Compound & Symmetry & Case & Functional & Remark & Result & lab value \\
\hline
Ir3Pt & Cmmm & - & PET-OMAD-S (machine-learned potential) & - & cell volume per atom 14.2 A^3/atom & - \\
Cs4SnS4 & P-43m & +2.4% biaxial strain in the (001) plane & PET-OMat-S (machine-learned potential) & - & E_strained − E_unstrained 2.317 meV atom⁻¹; mean in-plane stress σ∥ (positive = tensile) 0.347 GPa & - \\
BAs (boron monoarsenide) & F-43m, no. 216 & on the lattice of BP & r2SCAN & - & static relative permittivity 9.1 & - \\
YInAl2As4 & P4/mmm, no. 123 & - & r2SCAN & - & E_form -0.50 eV per atom & - \\
Ta3Al3C5 & P63/mmc, no. 194 & - & PBE & - & cell volume per atom 11.2 A^3/atom & - \\
Ni3Al & Pm-3m & on the lattice of Pt3Al & r2SCAN & - & electronic density of states near the Fermi level (within about 0.2 eV) 0.747 states/eV per atom; mean carrier speed at the Fermi energy 2.589 10⁵ m/s; spin polarization around the Fermi energy -50.48 %; largest atomic spin magnetic moment 0.440 μB & unstrained Ni3Al (cubic Cu3Au type (L1_2), Pm-3m): ordered moment = 0.075 μB (for Ni, magnetisation) \\
As3SbSeTe5 & Cm, no. 8 & - & PBE & doubtful: the gap is so narrow that the bands may be inverted & hole eff. mass (directional harmonic avg.) 0.352 m0 & - \\
simple cubic elemental bismuth & - & - & r2SCAN & - & cell volume per atom 34.5 A^3/atom & Bi (R-3m): volume = 35.07 Å³/atom (78 K, diffraction) \\
TaMoSe4 & - & ultrathin sheet & PBE+rVV10L & - & calculated VBM–CBM gap 0.00 eV & - \\
Sr2HfGeO6 & Fm-3m, no. 225 & - & MACE-MPA-0 (machine-learned potential) & - & lowest optical phonon frequency at Γ (imaginary shown as negative) -95.41 1/cm & - \\
hcp Cu & P63/mmc & at 4.5 GPa & r2SCAN & - & electronic density of states near the Fermi level (within about 0.2 eV) 0.304 states/eV per atom; mean carrier speed at the Fermi energy 10.13 10⁵ m/s & - \\
Cd4ZnTe5 & Imm2 & -2% biaxial strain in the (001) plane & r2SCAN & - & E_strained − E_unstrained 4.154 meV atom⁻¹; mean in-plane stress σ∥ (positive = tensile) -0.944 GPa & - \\
TiTaC2 & R-3m & +1% biaxial strain in the (0001) plane & r2SCAN & - & electronic density of states near the Fermi level (within about 0.2 eV) 0.280 states/eV per atom; mean carrier speed at the Fermi energy 7.091 10⁵ m/s & - \\
Mg4SnSe4Te & R3m, no. 160 & - & PET-OMat-S (machine-learned potential) & - & bulk elastic modulus 54 GPa & - \\
ThPb3 & Pm-3m, no. 221 & - & SevenNet-0 (machine-learned potential) & - & Voigt–Reuss–Hill shear modulus 10.52 GPa; VRH-averaged elastic modulus E 29.84 GPa; C11 66.08 GPa; C12 58.20 GPa; C44 19.79 GPa; Poisson's ratio from the Hill-averaged bulk and shear moduli 0.418 & - \\
Ruddlesden-Popper distrontium stannate & I4/mmm, no. 139 & +2% biaxial strain in the (100) plane, other dimensions held & PBE+D3 & - & conduction-band effective mass 0.35 m0 & - \\
Pb4SSe2Te & Cm & +0.75% biaxial strain in the (100) plane & PBEsol & doubtful: the gap is so narrow that the bands may be inverted & conduction-band effective mass 0.11 m0 & - \\
PtCuAl2 & P4mm, no. 99 & - & PBE & - & ρ 8.884 g/cc; mean nearest-neighbour (NN) spacing 2.580 Å; a 3.347 Å; cell length c 5.216 Å; Pt-site bond length averaged over the 10 nearest neighbours 2.693 Å & - \\
ScAl3N4 & Pm-3m, no. 221 & - & PET-MAD-S 1.6 (machine-learned potential) & - & E_form -1.52 eV per atom & - \\
Cd2Zn2SeSTe2 & P3m1, no. 156 & - & Stillinger-Weber (force field) & - & cell volume per atom 27.3 A^3/atom & - \\
ferroelectric lithium metatantalate & - & -1% uniaxial strain along [11-20] & LDA & - & cell volume per atom 10.1 A^3/atom & unstrained LiTaO3 (R3c): volume = 10.57 Å³/atom (293 K, diffraction) \\
HfSiC2 & R3m, no. 160 & - & r2SCAN & doubtful & conduction-band effective mass 0.64 m0 & - \\
AlTaO4 (aluminum orthotantalate) & C2/m, no. 12 & - & PBE0@PBE & - & calculated VBM–CBM gap 6.67 eV & - \\
B1 hafnium(IV) carbide & - & +2% uniaxial strain along [001], other dimensions held & TPSS & - & electronic density of states near the Fermi level (within about 0.2 eV) 0.142 states/eV per atom; E_strained − E_unstrained 7.475 meV atom⁻¹; uniaxial tensile stress (negative in compression) 9.547 GPa & - \\
Ge3SiO8 & P2/m, no. 10 & at 10 GPa & PBEsol & - & calculated lowest direct band-gap energy E_dir 2.694 eV & - \\
WMoO6 & P21, no. 4 & -1% biaxial strain in the (001) plane & PET-MAD-S 1.6 (machine-learned potential) & - & cell volume per atom 13.8 A^3/atom & - \\
Pb2ZrHfO6 & Fm-3m, no. 225 & - & revPBE & - & calculated lowest direct band-gap energy E_dir 2.343 eV & - \\
TiMo2S3Se3 & P3m1, no. 156 & - & GFN1-xTB (tight binding) & doubtful: it relaxed to a cell whose proportions differ from the given one's by over 8% & electronic density of states near the Fermi level (within about 0.2 eV) 0.270 states/eV per atom; Voigt–Reuss–Hill shear modulus 16.34 GPa; VRH-averaged elastic modulus E 44.19 GPa; C11 127.9 GPa; C12 40.94 GPa; C13 15.63 GPa & - \\
WAg & Pmma & - & PBE & - & E_form 0.67 eV per atom & - \\
Mg2SnGeN4 & Pc, no. 7 & +2% biaxial strain in the (001) plane, other dimensions held & PET-OMat-S (machine-learned potential) & - & E_strained − E_unstrained 9.504 meV atom⁻¹; mean in-plane stress σ∥ (positive = tensile) 5.550 GPa & - \\
Fe6HgSi4 & R-3m & - & PBE & - & cell volume per atom 12.6 A^3/atom & - \\
Y2GeSiO7 & Cm, no. 8 & +3% uniaxial strain along [001], other dimensions held & PBE & - & E_strained − E_unstrained 6.464 meV atom⁻¹; uniaxial tensile stress (negative in compression) 5.153 GPa & - \\